First-principles data

* AgCuSiSSe2 (#4): DFT-LDA calculated band gap 0.6 eV
* α-GeSe (Pnma), +1.5% uniaxial strain along [010]: GW (G₀W₀@r2SCAN) calculated band gap 1.4 eV [lab value: unstrained GeSe (Pnma): band gap = 1.13 eV (single crystal, room-temperature absorption)]
* MnBaAs (#129), pressurized to 4.5 GPa: PBEsol+SOC calculated band gap 0.0 eV
* MnPtSe3S (Pm), spins up-up-down: TASK calculated band gap 0.0 eV
* PtCoNi (P3m1): hybrid DFT (HSE06) calculated band gap 0.0 eV
* Mo2VS4 (#12), +2.4% strain applied along the [001] axis: DFT (PBEsol) calculated band gap 0.0 eV
* NbLi3S2Se2 (#35), biaxially strained by +0.8% in the (100) plane: hybrid DFT (HSE06) calculated band gap 3.4 eV
* Sn4MgSe5 (#87): DFT-LDA calculated band gap 0.3 eV
* ZrCaN2 (#141): HSE12s calculated band gap 1.1 eV
* Ge6Se5Te (#12), pressurized to 0.5 GPa: DFT (PBEsol) calculated band gap 0.0 eV
* Bi3Zn4Cs (#123): hybrid DFT (HSE06) calculated band gap 0.0 eV
* Pb2Lu2O7 (#227), pressurized to 4 GPa: DFT (r2SCAN) calculated band gap 1.5 eV